Computed values

compound & symmetry & case & method & remark & result & experiment \\
\hline
chalcopyrite AgGaS2 & I-42d & - & HSE06+D3 & - & volume 20.9 Å^3/atom & volume = 21.30 Å³/atom (diffraction) \\
tetragonal CdP2 & - & - & HSEsol & - & formation energy from the elements -0.18 eV/atom & - \\
LiNiN & P4/mmm & - & r²SCAN & - & volume 10.9 Å^3/atom & - \\
Cr & Pm-3n & (100) surface & RPBE & - & ΔE_O (RPBE) -1.83 eV; ΔE_C (RPBE) 0.99 eV; carbon adsorption energy minus oxygen adsorption energy calculated with the RPBE functional 2.82 eV & - \\
VO(AsO4) & P21/c & - & r²SCAN & - & density 4.01 g/cc; E_compound − E_competing phases 6 meV/atom; atomisation energy per atom 4.93 eV/atom & - \\
Sr3Al2O6 & R-3 & - & HSE & - & computed E_gap 4.91 eV & Sr3Al2O6 (Pa-3): band gap = 6.3 eV \\
PrO(NO3) & Pcca & - & HSE & 4f levels left out & computed E_gap 4.51 eV & - \\
TaNiSi & Pnma & - & r²SCAN & - & rigidity modulus 108 GPa; Young's modulus (Y) 282 GPa & - \\